## Zr6CuAs2, (10-10) film, about 13 Å thick (on the ordered crystal's own axes)
PBEsol results
a: 3.651 angstrom
b lattice parameter: 7.377 angstrom
mean nearest-neighbour distance: 2.705 angstrom
distance between the outermost atomic planes: 11.07 angstrom

## FeCo2B (Pna21)
SCAN+rVV10 results
magnetic moment per atom: 1.32 Bohr magnetons per atom

## RuIrO$_{4}$ (Cmmm)
HSE06 results
mean density of states in a window of roughly ±0.4 eV centred on E$_{F}$: 0.298 states/eV per atom

## Cd$_{5}$S$_{2}$Se$_{3}$(1 0 0) (Imm2), 6.3 Å thick film
HSE06 results
E$_{vac}$ − E$_{VBM}$: 6.29 eV

## La$_{3}$Pt$_{2}$In$_{3}$(10-10) (P-62m), 6.7 Å thick film
PBEsol results
calculated energy gap: 0.00 eV

## Mn$_{3}$B$_{2}$O$_{6}$ (Pnnm), As$_{\mathrm{O}}$ defect (site 2 of 2), 1 out of 24
DD-r2SCANH results
remark: not the ground state
calculated E$_{LUMO}$ − E$_{HOMO}$: 2.144 eV
total spin moment m$_{s}$ of the cell: 59 μB
largest single-site spin moment (m$_{max}$): 4.521 μB

## ErV$_{2}$Ga$_{4}$ (I4/mmm)
vdW-DF2 results
remark: doubtful: it includes the strain energy of another functional's geometry
E$_{form}$: -0.10 eV per atom

## TaRu2In (Fm-3m), (110) surface, 8.9 Å film
WC results
work function φ: 4.55 eV

## CmAs, slab cut parallel to the (001) plane, thickness ca. 12 Å, Cm → Sn substitution at the outermost Cm positions
r2SCAN results
mean density of states in a window of roughly ±0.2 eV centred on E$_{F}$: 0.206 states/eV per atom
spin polarisation in the vicinity of the Fermi level: 29.34 %
largest single-site spin moment (m$_{max}$): 6.546 μB

## Y$_{5}$Ru$_{4}$Ni (P4/mmm)
MACE-MPA-0 (machine-learned potential) results
E$_{form}$: -0.32 eV per atom

## huanzalaite (MgWO$_{4}$), As$_{\mathrm{O}}$ defect (next to 1 W), 1 out of 16
HSE06 results
a: 4.868 angstrom
b lattice parameter: 6.377 angstrom
c-axis lattice parameter: 4.930 angstrom
mean dopant–nearest-neighbour distance: 1.981 angstrom
lattice volume change on a per-atom basis: 14.51 %

## LaTeO$_{4}$F (C2/m)
PBEsol results
arithmetic mean of the Voigt and Reuss shear moduli: 12.36 GPa
Young's modulus (Voigt–Reuss–Hill average): 33.91 GPa
ν$_{VRH}$: 0.372
longitudinal wave velocity of the polycrystalline aggregate: 3.665 km s⁻¹
v$_{t}$ (polycrystal): 1.655 km s⁻¹

## RhCo2Ni (P3m1), (11-20) surface, 6.4 Å film
r2SCAN results
mean density of states in a window of roughly ±0.2 eV centred on E$_{F}$: 0.912 states/eV per atom
spin polarisation in the vicinity of the Fermi level: -65.96 %
largest single-site spin moment (m$_{max}$): 2.114 μB

## orthorhombic SiS$_{2}$, C$_{\mathrm{S}}$ defect, 1 out of 24
r2SCAN+D3(BJ)-ATM results
substitution energy E$_{sub}$: 4.98 eV

## NbVRu$_{2}$(1 1 0) (P4/mmm), 4.1 Å thick film
MS-B86bl results
mean density of states in a window of roughly ±0.2 eV centred on E$_{F}$: 1.400 states/eV per atom

## MoAl$_{5}$ (P6$_{3}$22), Sb$_{\mathrm{Mo}}$ defect, 1 out of 8
r2SCAN results
substitution energy E$_{sub}$: 4.57 eV

## 3R-CuGaO$_{2}$
HISS results
calculated largest gap near E$_{F}$: 3.360 eV
calculated E$_{LUMO}$ − E$_{HOMO}$: 3.360 eV
measured: band gap 2.55 eV (powder, optical absorption)

## Pt$_{3}$SSe$_{2}$Te$_{3}$ (Cm), neutral Se$_{\mathrm{Te}}$ defect (site 1 of 3), supercell size: 27 atoms
MS2 results
mean density of states in a window of roughly ±0.4 eV centred on E$_{F}$: 0.279 states/eV per atom

## Cd$_{3}$ZnSTe$_{3}$ (R3m)
HSE06 results
calculated energy gap: 1.14 eV

## CaAgF$_{3}$(11-20) (R3c), 5.9 Å thick film
r2SCAN results
EA: 2.99 eV

## fluorite CaF$_{2}$(3 1 1), 21.2 Å thick film
r2SCAN results
EA: 1.06 eV

## EuIn$_{2}$Ir$_{4}$Ge$_{4}$ (I-42m)
r2SCAN results
largest single-site spin moment (m$_{max}$): 6.838 μB

## Sc$_{5}$Se$_{4}$ (I4/m), P$_{\mathrm{Se}}$ defect, 1 out of 12
HISS results
mean density of states in a window of roughly ±0.4 eV centred on E$_{F}$: 0.608 states/eV per atom

## ε-InSe (P-6m2), Pd$_{\mathrm{Se}}$ defect (site 1 of 2), 1 out of 16
rVV10 results
calculated largest gap near E$_{F}$: 0.592 eV
calculated E$_{LUMO}$ − E$_{HOMO}$: 0.592 eV
measured: undoped InSe (P-6m2): band gap 1.31 eV (4 K, near-band-edge photoluminescence peak)

## H2MnOCl2 (Pnma)
HSE06 results
calculated largest gap near E$_{F}$: 4.860 eV
calculated E$_{LUMO}$ − E$_{HOMO}$: 4.860 eV
largest single-site spin moment (m$_{max}$): 4.389 μB

## orthorhombic CsPbBr3 (Pnma)
PBEsol results
m$_{e}$*: 0.65 m0

## Co$_{3}$Ga$_{2}$Al(1 1 0) (P4/mmm), 4.0 Å thick film
r2SCAN results
work function φ: 4.56 eV

## Pt$_{2}$AgGa$_{2}$(1 0 0) (P4/mbm), 11.1 Å thick film
PBEsol results
surface energy per unit area: 1.66 J m-2

## RbSnCl3 (R-3), neutral Sn-on-Cl antisite, 30-atom cell
DD-RSH-CAM results
remark: doubtful
calculated largest gap near E$_{F}$: 2.541 eV

## MgZn$_{3}$SSe$_{3}$(0 1 0) (Cm), 10.0 Å thick film
LDA results
E$_{vac}$ − E$_{VBM}$: 6.16 eV

## NbFeP(0 1 0) (Pnma), 7.1 Å thick film
r2SCAN results
mean density of states in a window of roughly ±0.2 eV centred on E$_{F}$: 0.802 states/eV per atom
spin polarisation in the vicinity of the Fermi level: -29.16 %
largest single-site spin moment (m$_{max}$): 2.271 μB

## B$_{4}$CO$_{4}$(1 1 0) (I-4), 16.1 Å thick film
r2SCAN results
surface energy per unit area: 1.22 J m-2